Compound, Space group, Case, Functional, Remark, Mean atomic volume [Å^3/atom], observed
hexagonal AsNb, P6_3mc, -, WC, -, 20, AsNb (I41md): volume 17.39 Å³/atom (diffraction)
tiemannite (HgSe), -, -, vdW-DF-cx, -, 29, volume 28.15 Å³/atom (diffraction)
rhombohedral In3O6Sc, R3, (0001) in-plane biaxial strain of -2%, PET-MAD-S 1.6 (machine-learned potential), -, 12, -
SiSe2, P6222, -, PET-OMat-S+D3(BJ) (machine-learned potential), -, 31, SiSe2 (Ibam): volume 28.25 Å³/atom (diffraction)
orthorhombic GeHfO4, Pmmm, 5 GPa, PBEsol, -, 11, GeHfO4 (I41/a) at ambient pressure: volume 10.34 Å³/atom (diffraction)
monoclinic GaInNSb, Cm, -, PBE, -, 21, -
triclinic AsBrPb4Te2, P-1, ordered variant in P-1, PET-OMAD-S (machine-learned potential), -, 32, -
cubic CdS, F-43m, (001) in-plane biaxial strain of -2%, PBE, -, 26, unstrained CdS (F-43m): volume 24.81 Å³/atom (diffraction)
hexagonal PW, P-6m2, -2% uniaxial deformation along [11-20], PBE, -, 15, unstrained PW (Pnma): volume 14.39 Å³/atom (diffraction)
monoclinic Pb2SSe3Sn2, Pm, 2 GPa, rev-vdW-DF2, -, 26, -
orthorhombic AsF8Ta, Cmmm, 1.5 GPa, PBE+D3(BJ), -, 14, -
wurtzite GaP, P6_3mc, -, LDA, -, 20, GaP (F-43m): volume 20.24 Å³/atom (diffraction)
lithium niobate-type MgO3Ti, -, -, SevenNet-0+D3(BJ) (machine-learned potential), -, 10, MgO3Ti (R-3): volume 10.25 Å³/atom (diffraction)
rhombohedral ordered PbS0.5Se0.5, R-3m, -, MACE-MPA-0 (machine-learned potential), -, 29, -
tetragonal O6RuSnSr2, I4/m, +0.75% uniaxial deformation along [110], MACE-MPA-0 (machine-learned potential), not the ground state, 13, -
rocksalt NZr, Fm-3m, (110) in-plane biaxial strain of +4.5%, PBEsol, -, 13, unstrained NZr (Fm-3m): volume 11.99 Å³/atom (diffraction)
monoclinic N8Si3Zr3, C2, 8 GPa, PBEsol, -, 11, -
B2 ZnTi, Pm-3m, -, PET-OMat-S (machine-learned potential), -, 16, -
cubic Cr2MgS4, Fd-3m, 5 GPa, PBE, -, 18, -
cubic O6PbSnTi2, Fm-3m, -, PET-OMat-S (machine-learned potential), -, 12, -
rhombohedral ordered PbTe0.5S0.5, R-3m, -, PET-OMat-S (machine-learned potential), -, 31, -
Mg3Cd3Zn2O8, Pmm2, +3% biaxial strain in the (001) plane, r²SCAN, -, 11, -
Sc5In2N7, I4/mmm, +1% biaxial strain in the (110) plane, PBE, -, 12, -
rhombohedral Cl3Cs2I3Tl2, R3m, (0001) in-plane biaxial strain of -0.5%, SevenNet-l3i5 (machine-learned potential), -, 43, -